DFT results

compound & symmetry & system & measured & theory & remark & result \\
\hline
pyrite-type TiO2 & - & - & TiO2 (anatase, I41/amd): band gap 3.3 eV (approximate value) & GW (G0W0 from PBEsol) & - & theoretical band gap 2.77 eV \\
ScGaBr6 & Fm-3m & - & - & DFT (PBEsol) & - & Poisson's ratio (Voigt–Reuss–Hill average) 0.265; polycrystalline longitudinal elastic wave velocity vl 4.201 km/s; aggregate shear-wave velocity VS 2.375 km/s; Debye temperature derived from elastic moduli 242.7 K \\
W2MoGe2Si4 & Fmm2 & - & - & PET-OMat-S (machine-learned potential) & - & formation enthalpy -0.23 eV/atom \\
C10H10Br2N2 & P-1 & at 1 GPa & - & HSE06+D3(BJ) & doubtful & harmonic mean of the directional hole effective masses 3.994 m_0 \\
Cd2SnGeSb4 & Ama2 & - & - & DFT (PBEsol) & - & volume per atom 32.6 Å3/atom \\
MgCd3Po4 & P-43m & - & - & DFT (PBEsol) & - & polycrystalline longitudinal elastic wave velocity vl 2.679 km/s; aggregate shear-wave velocity VS 1.233 km/s; Debye temperature derived from elastic moduli 123.9 K \\
Ni5CuGa4 & P4/mmm & - & - & DFT (r2SCAN) & - & formation enthalpy -0.31 eV/atom \\
PbGeAl2F10 & C2 & keeping the PbGeGa2F10 lattice & - & DFT (PBEsol) & doubtful & harmonic mean of the directional hole effective masses 5.801 m_0 \\
TiTa4Mn5 & P4/mmm & - & - & LAK & - & density of electronic states g(E) within roughly 0.2 eV on either side of the Fermi level 0.491 states/eV per atom \\
In2AlSb3 & Fmmm & - & - & hybrid DFT (HSE06) & - & theoretical band gap 0.00 eV \\
NiPdSi2O8 & Imm2 & - & - & hybrid DFT (HSE06) & doubtful & theoretical band gap 1.25 eV \\
C15 TaV2 & Fd-3m & - & volume 15.29 Å³/atom (diffraction) & WC & - & volume per atom 14.7 Å3/atom \\
Ti2CrN & R3m & - & - & optPBE-vdW & - & magnetic moment per atom 0.54 μ_B/atom \\
YScSe2O6F2 & Pm & ε_biax = +0.8% in the (010) plane & - & DFT (PBEsol) & - & harmonic mean of the directional hole effective masses 1.852 m_0; strain-induced change in total energy 0.859 meV/atom; average in-plane stress (σxx + σyy)/2 (tensile > 0) 1.258 GPa \\
Cs2NaSbClF5 & I4mm & - & - & PET-OMat-S+D3(BJ) (machine-learned potential) & - & isotropic shear modulus μ (Hill approximation) 12.10 GPa; polycrystalline Young's modulus (Hill) 31.84 GPa; elastic stiffness c11 59.50 GPa; elastic stiffness c12 9.35 GPa; elastic stiffness c13 15.06 GPa; elastic stiffness c33 61.62 GPa \\
Cs2FeBrF6 & I4/mmm & ferromagnetic & - & DFT (r2SCAN) & - & maximum local spin moment 4.218 μB \\